Simulation summary

Formula, Symmetry, Case, Method, Remark, Result, measured
CsKZrF6, F-43m, -, DFT (r2SCAN), -, formation energy -3.66 eV per atom, -
lithium zinc antimonide, F-43m, -, DFT (r2SCAN), -, density 5.28 g/cm³; cohesive energy 2.32 eV/atom, "LiZnSb (GaGeLi type, P63mc): density 5.222 g/cm³"
K4OBr2, I4/mmm, -, Slack's formula on r²SCAN+rVV10's elastic constants, -, lattice thermal conductivity at 300 K by Slack's formula 1.2 W/(m K), -
Na3Cu4S4, P2/m, -, "r²SCAN+rVV10, from the optical spectrum", -, plasma energy of the free electrons 2.10 eV, -
La6PtBr10, P-1, -, hybrid DFT (HSE06), -, theoretical least direct gap 0.69 eV, -
K2Zr3O7, P2_1/m, -, r²SCAN+rVV10, -, density 4.07 g/cm³; energy above competing phases 52 meV/atom; cohesive energy 6.57 eV/atom, "K2Zr3O7 (pseudocubic): density 4.1 g/cm³ (293 K, pycnometry)"
Rb2TeSe4, C2/m, -, hybrid DFT (HSE06), -, theoretical least direct gap 1.79 eV, -
P2TeO7, P2_1/c, -, r²SCAN+rVV10, -, density 3.70 g/cm³; energy above competing phases 23 meV/atom; cohesive energy 4.88 eV/atom, -
CsPd4SiP2, P4/mmm, -, DFT (r2SCAN), -, volume 20.3 Å³ per atom, -
SrZn2Al2, I4/mmm, -, DFT (PBEsol), -, phonon-limited resistivity at 300 K along the best direction 9.30 μΩ cm; ratio of the highest to the lowest resistivity by direction 1.24; resistivity at 300 K of a square wire 8 nm wide 22.7 μΩ cm, -
SrAg2Sn2, I4/mmm, -, DFT (r2SCAN), -, volume 25.7 Å³ per atom, volume 25.58 Å³/atom (diffraction)
In4Sn, I4/m, -, r²SCAN+rVV10, -, net magnetic moment 0.00 μB per atom, -
rubidium telluride, Pnma, -, HSE06+D3, -, theoretical least direct gap 2.72 eV; density 3.93 g/cm³; energy above competing phases -144 meV/atom, Rb2Te (phase not stated): density 3.62 g/cm³ (pycnometric)
lithium tetrafluoroaluminate, P2_1/c, temperature: 300, DFT (r2SCAN), -, "lattice thermal conductivity in its best direction at 300 K by the Boltzmann equation in r2SCAN 9.61 W/(m K); lattice thermal conductivity in r2SCAN at 300 K in the worst direction 3.33 W/(m K); ratio of the lattice thermal conductivity in r2SCAN at 300 K in the best direction to that in the worst 2.9; mean lattice thermal conductivity with one isotope of each element at 300 K by the Boltzmann equation in r2SCAN 6.38 W/(m K); mean width of the phonons, as a share of their frequency, in r2SCAN at 300 K 2.8 %; share of the lattice thermal conductivity that is tunnelling between modes at 300 K by the Boltzmann equation in r2SCAN 9 %", -
Ca2NbO3N, P212121, -, r²SCAN+rVV10, -, density 4.15 g/cm³; energy above competing phases 15 meV/atom; cohesive energy 6.29 eV/atom, -
MgSn3Te4, I4/mmm, -, hybrid DFT (HSE06), -, band gap by HSE06 0.00 eV, -
NbBe2B2, I4/mmm, compare: mixture, PBE against the same mixture, -, energy in PBE above the mixture of its competing phases 14 meV per atom, -
ThTe2Se, Cmcm, -, r²SCAN+rVV10, -, density 8.03 g/cm³; energy above competing phases 119 meV/atom; cohesive energy 4.76 eV/atom; states at Fermi level 0.37 per eV per atom, -
CsPt2Al2, I4/mmm, -, r²SCAN+rVV10, -, density 7.63 g/cm³; cohesive energy 4.65 eV/atom; states at Fermi level 0.484 per eV per atom, -
Ba3InSb3, C2/m, -, BEEF-vdW, -, net magnetic moment 0.00 μB per atom, -
Tm3ScTe6, C2/m, -, DFT (r2SCAN), 4f moments left out, net magnetic moment 0.00 μB per atom, -
RbAuH2, I4/mcm, -, r²SCAN+rVV10, -, formation energy -0.30 eV per atom, -
RbAlSi2O6, C2221, -, DFT (r2SCAN), -, volume 15.6 Å³ per atom, -
Sc4Pt3, P4/mmm, -, "r²SCAN, from the optical spectrum", -, plasma energy of the free electrons 4.30 eV, -
Pd3CdPbS2, R-3m, -, DFT (r2SCAN), -, volume 19.8 Å³ per atom, -
Ti2CuN, P6_3/mmc, -, DFT (r2SCAN), -, logarithmic mean energy of the phonons that couple 15.1 meV; London penetration depth without defects in r2SCAN 72 nm; coherence length without defects in r2SCAN 2577 nm; product of λ and the phonons' mean square energy in r2SCAN 325 meV², -
Hf6Be16B7, Fm-3m, -, DFT (r2SCAN), -, "highest vibration at Γ, without the longitudinal shift 730 cm⁻¹; lowest optical vibration 33 cm⁻¹; root-mean-square frequency of the vibrations 418 cm⁻¹", -
CsGaF4, P4/mmm, -, DFT (r2SCAN), -, "electronic permittivity 2.27; lowest optical vibration at Γ 64 cm⁻¹; highest vibration at Γ, with the longitudinal shift 634 cm⁻¹", -
La2SnSbTe2, P-4m2, -, "phonons alone in PBEsol, at 300 K", -, mean free path of electrons at 300 K 4.9 nm, -
vanadium antimonide, Cmcm, -, r²SCAN+rVV10, -, density 6.91 g/cm³; energy above competing phases -10 meV/atom; cohesive energy 4.14 eV/atom; states at Fermi level 0.19 per eV per atom, -
Li3BaHg2, P6/mmm, -, DFT (PBEsol), -, formation energy -0.38 eV per atom, -
CaNiZnSi2, I-4m2, -, DFT (r2SCAN), -, theoretical band gap 0.00 eV, -